First-principles data

AlCaGeH (P3m1)
functional: r²SCAN+rVV10
V/N: 18 Å^3/atom

Cu₃S₄Sn (I-42m)
functional: DFT-r2SCAN
V/N: 19 Å^3/atom

Cu₂Ni₃Sb₆ (P-3m1)
functional: DFT-r2SCAN
enthalpy of formation: -0.1 eV atom⁻¹

4H-SiC, doped with 10^20.25 cm⁻³ Al, grown at 2100 °C with anion share 1
functional: HSE06 with charged-cell correction
acceptor ionisation energy: 0.213 eV

cubic AsCa₃N
functional: r²SCAN+rVV10
V/N: 21 Å^3/atom
experiment: AsCa3N (Pnma): volume = 21.59 Å³/atom (diffraction)

Pb₃Y₅ (P6₃/mcm), (0001) slab
functional: DFT-PBE
work function: 2.7 eV

Cu₂KNi₂Sn₂ (R-3m)
functional: DFT-r2SCAN
volumetric mass density: 6.19 g cm⁻³
energy above the lowest-energy combination of other phases: 115 meV atom⁻¹
cohesive energy (E_coh): 3.56 eV atom⁻¹
Fermi-level density of states: 0.57 per eV per atom

single Nb dopant in the polar phase of HfO₂ at a relative chemical potential Δμ(O) of −3.5 eV
functional: VASP (PBEsol, Makov-Payne)
remark: Fermi level 2 eV below the conduction edge
energy of formation: -0.278 eV

Ba2CaAl2Si2 (Immm), (010) surface
functional: DFT-PBE
work function: 1.7 eV

GaPt (P6₃/mmc), (21-30) slab
functional: DFT-r2SCAN
surface energy γ: 1.2 J/m^2

AgInS₄Zr (Imma)
functional: DFT-PBEsol
volumetric mass density: 4.77 g cm⁻³

CuSiTh (P6₃/mmc), (10-12) slab
functional: DFT-r2SCAN
work function: 3.5 eV

GaInSb₂ at a strain of −1.7%
functional: VASP (HSE06, coarse mesh)
band-to-band radiative recombination coefficient B: 1.31 10⁻¹⁰ cm³/s
log10 of the direct electron Auger coefficient C_n: -27.01 cm⁶/s
lowest X- or L-valley energy relative to the Γ conduction-band minimum: 0.247 eV

InP with 2×10¹⁶ cm⁻³ Cd at +0.6% strain
functional: VASP (r²SCAN)
dopant binding energy E_B: 42.1 meV
⟨r²⟩^(1/2): 2.42 nm
freezeout temperature: 119 K

BCNiSm (P4/nmm)
functional: DFT-r2SCAN
enthalpy of formation: -0.5 eV atom⁻¹

Te₂TlZr (R3m), (01-12) slab
functional: r²SCAN+rVV10
surface energy γ: 0.5 J/m^2

Pt overlayer on Ni/Rh(111) held at 150 °C
functional: RPBE harmonic vibrations
ν_M–CO (atop): 433 cm^-1

CoGe₃Nd (I4mm)
functional: DFT-r2SCAN
V/N: 18 Å^3/atom

Al₂C₆Zr₅ (P-3m1)
functional: DFT-PBE
enthalpy of formation: -0.7 eV atom⁻¹

GaO₆Sr₃Y (R-3c)
functional: DFT-r2SCAN
V/N: 14 Å^3/atom

Al₃C₃NY₂ (P-6m2)
functional: DFT-r2SCAN
V/N: 13 Å^3/atom

BiCsPd₂Sb (I4mm)
functional: DFT-PBE
enthalpy of formation: -0.4 eV atom⁻¹

Ba₂LaN₂ (R-3m)
functional: rev-vdW-DF2
net spin moment: 0.0 Bohr magnetons per atom

B₃Hg₂Rh₄ (Pmm2)
functional: r²SCAN+rVV10
net spin moment: 0.0 Bohr magnetons per atom